Calculated properties

At the GW (G0W0 from PBE) level, Mg3NH3 (space group Pm-3m) shows a computed band gap of 4.78 eV.
At the SCAN level, Hf2AgCd (space group P4mm) shows a computed band gap of 0.00 eV.
According to GW (G0W0 from PBE), YGa2BN4 (space group P3m1) (cell parameters taken from ScGa2BN4) has a computed band gap of 2.75 eV.
According to PBEsol+D3(BJ)-ATM, SrCaTa2O6 (space group P4/mmm) (at 8 GPa) has a computed band gap of 0.00 eV.
Experimentally, HfSiO4 (amorphous) has a band gap of 6.0 eV. At the GW (G0W0 from PBE) level, HfSiO4 (space group Cmmm) shows a computed band gap of 3.77 eV.
Experiment gives unstrained SiC (β (cubic, 3C), F-43m) a band gap of 2.3 eV. According to GGA-PBE, 3C-SiC (+1.5% uniaxial deformation along [110]) has a computed band gap of 1.24 eV.
At the GGA-PBE level, a freestanding sheet of ScAsSe2Te (cell parameters taken from ScSbSe2Te) (remark: doubtful) shows a computed band gap of 0.39 eV.
At the r²SCAN level, Cs2NaInF6 (space group Fm-3m) shows a computed band gap of 6.14 eV.
According to GGA-PBE, Ti2GaSeS2 (space group C2) (-1.2% uniaxial strain along [010]) has a computed band gap of 0.00 eV.
At the PBE+D3(BJ) level, CdZn3SeTe3 (space group P3m1) shows a computed band gap of 0.31 eV.
At the PBE0@PBE level, ZnSiN2 (space group R3m) (+0.5% biaxial strain in the (0001) plane) shows a computed band gap of 2.70 eV.
At the PBE0@PBE level, cubic perovskite SrZrO3 (at 3 GPa) shows a computed band gap of 5.98 eV.
Measurements on In0.5Ga0.5N (alloy, wurtzite, P63mc) find a band gap of 1.75 eV (film, 295 K, optical absorption). At the B3PW91 level, ordered In0.5Ga0.5N (space group P3m1) shows a computed band gap of 1.68 eV.
At the HSE level, GeSi2O6 (space group C2) shows a computed band gap of 6.50 eV.
According to LDA, MnZnS2 (space group Cm) has a computed band gap of 0.76 eV.
According to TPSS, Y2Sc3N5 (space group R-3m) has a computed band gap of 0.00 eV.